Calculated properties

TaSi₃C₂Ge₂ (P3m1, no. 156) by DFT-r2SCAN → near-Fermi-level density of states (DOS, window half-width ≈ 0.4 eV) 0.354 states/eV per atom
SrCaC2O6 (Pmc21), +0.75% biaxial strain in the (001) plane by DFT-r2SCAN → a-axis lattice constant 5.303 Å, b 6.455 Å, c-axis lattice parameter 7.279 Å, ρ 3.302 g/cm3, avg. NN distance rNN 1.523 Å, minimum distance from Sr to its nearest neighbors 2.558 Å; vs observed: SrCaC2O6 (Pmc21): a = 5.214, b = 6.43, c = 7.301 Å (diffraction, on the paper's own axes)
Co₂FeTl (Fm3̄m, no. 225) by SevenNet-l3i5 (machine-learned potential) → modulus of rigidity (Hill average) 24.47 GPa, aggregate Young's modulus Y (VRH) 68.50 GPa, C11 125.5 GPa, C12 108.3 GPa, C44 47.61 GPa, isotropic Poisson ratio (VRH) 0.400
Ga₄PAs₃ (Cm, no. 8) by DFT-PBE → electron effective mass 0.03 m₀; vs observed: GaP0.25As0.75 (alloy, F-43m): electron mass 0.15 m_e (5.7e+18 carriers per cm³, 300 K, n-type, reflectivity and Faraday rotation)
Ge4S7Se (R3m) by DFT-PBE → ΔHf -0.17 eV/atom
CdZn4O5 (I-4m2) by SevenNet-0 (machine-learned potential) → modulus of rigidity (Hill average) 30.75 GPa, aggregate Young's modulus Y (VRH) 85.11 GPa, C11 182.0 GPa, C12 71.84 GPa, C13 112.6 GPa, C33 141.3 GPa
BaCuNiSb₂ (I4̄m2, no. 119), on the lattice of BaCuNiAs2 by DFT-PBE → calculated energy band gap 0.00 eV
In₃Ga (Cmmm, no. 65), at 3 GPa by DFT-PBEsol → atomic volume 22.4 Å3/atom
CuAlC₂O₆ (R3̄, no. 148) by DFT-PBEsol → a-axis lattice constant 4.574 Å, c-axis lattice parameter 14.90 Å, ρ 3.886 g/cm3, avg. NN distance rNN 1.447 Å, minimum distance from Cu to its nearest neighbors 2.241 Å, first-shell Cu bond distance (max.) 2.241 Å
ZrRuC (P6̄2m, no. 189), +2.4% biaxial strain in the (11-20) plane, other dimensions held by DFT-PBEsol → near-Fermi-level density of states (DOS, window half-width ≈ 0.2 eV) 0.502 states/eV per atom
wolframite-type scandium tantalate by DFT-PBEsol → bulk modulus B0 184 GPa
Zn₄GaAl₇ (R3m, no. 160) by MACE-MPA-0 (machine-learned potential) → ΔHf 0.06 eV/atom